At the r2SCAN+rVV10 level, Cs$_{3}$RbTe$_{4}$ [P$\bar{6}$m2, #187] shows a crystallographic density D$_{x}$ of 4.14 g/cc, an E$_{hull}$ (compound itself excluded from the hull) of 52 meV/atom and an E$_{coh}$ of 2.68 eV/atom.
According to PBE, Li2 Se2 U1 [I4/mmm] has a crystallographic density D$_{x}$ of 7.21 g/cc, an E$_{hull}$ (compound itself excluded from the hull) of 208 meV/atom, an E$_{coh}$ of 3.90 eV/atom and a DOS at E$_{F}$ of 0.92 per eV per atom.
According to HSE06, lithium tetrafluoroaluminate (LiAlF$_{4}$) [P2$_{1}$/c, #14] has a ΔH$_{f}$ of -3.51 eV/atom.
According to HSE06, LaTeF [P4/nmm, #129] has a calculated minimum vertical gap between the valence and conduction bands of 1.29 eV.
According to r2SCAN, Na2BiRuO6 [R-3] has a crystallographic density D$_{x}$ of 5.69 g/cc and an E$_{coh}$ of 4.06 eV/atom.
According to PBEsol, harmonic, potassium hexafluorobromate (KBrF$_{6}$) [F$\bar{4}$3m, #216] has a minimum PBEsol ω$_{opt}$ at Γ (< 0 if imaginary) of -23 cm-1, a highest Γ-point phonon frequency without LO-TO splitting (PBEsol) of 555 cm-1, a lowest phonon frequency at cell-doubling q-points (PBEsol, negative if imaginary) of -20 cm-1, a GGA-PBEsol frequency of the leading phonon instability (negative, 0 if absent) of -23 cm-1 and a maximum lattice vibrational frequency at the PBEsol level of 601 cm-1. Measurements on KBrF6 (R-3) find a highest zone-centre phonon of 566 cm⁻¹ (powder, Raman spectroscopy at room temperature).
At the r2SCAN+rVV10 level, Cr$_{2}$ReO$_{6}$ [P4$_{2}$/mnm, #136] shows a crystallographic density D$_{x}$ of 7.03 g/cc and an E$_{coh}$ of 5.80 eV/atom.
According to PBE, Sm7Rh3 [P63mc] has a ΔH$_{f}$ of -0.53 eV/atom.
According to r2SCAN, Sr$_{2}$ScTaO$_{6}$ [I4/m, #87] has a calculated minimum vertical gap between the valence and conduction bands of 4.02 eV.
According to r2SCAN+U, RbFe(SO$_{4}$)$_{2}$ [P$\bar{3}$, #147] has a calculated E$_{gap}$ of 2.60 eV.
According to r2SCAN+U, Cr1 O3 Si1 [Pnma] has a largest atomic magnetic moment of 3.12 μ_B, a net magnetization of 0.00 T and an energy advantage of parallel spin alignment over the best alternative arrangement of -15 meV per magnetic atom.
According to HSE06, LaTiTaO6 [P-31c] has a total magnetic moment per atom of 0.00 Bohr magnetons per atom.
At the PBE level, YCrB$_{4}$ [Cmmm, #65] shows a largest atomic magnetic moment of 0.95 μ_B, a net magnetization of 0.00 T, a magnitude of the spin polarization at the Fermi level of 0.0 % and an energy advantage of parallel spin alignment over the best alternative arrangement of -45.5 meV per magnetic atom.
At the r2SCAN level, O3-LCO shows a modulus of elasticity in shear of 102 GPa and a Young modulus of 254 GPa. When it is measured, the shear modulus is 80 GPa (pulse-echo ultrasound) and the Young's modulus is 191 GPa (nanoindentation).
According to r2SCAN, Cs2Al2Sb2O7 [P-3m1] has a crystallographic density D$_{x}$ of 4.41 g/cc and an E$_{coh}$ of 4.90 eV/atom.
According to PBE, Ti$_{2}$Si [I4/mcm, #140] has a total magnetic moment per atom of 0.00 Bohr magnetons per atom.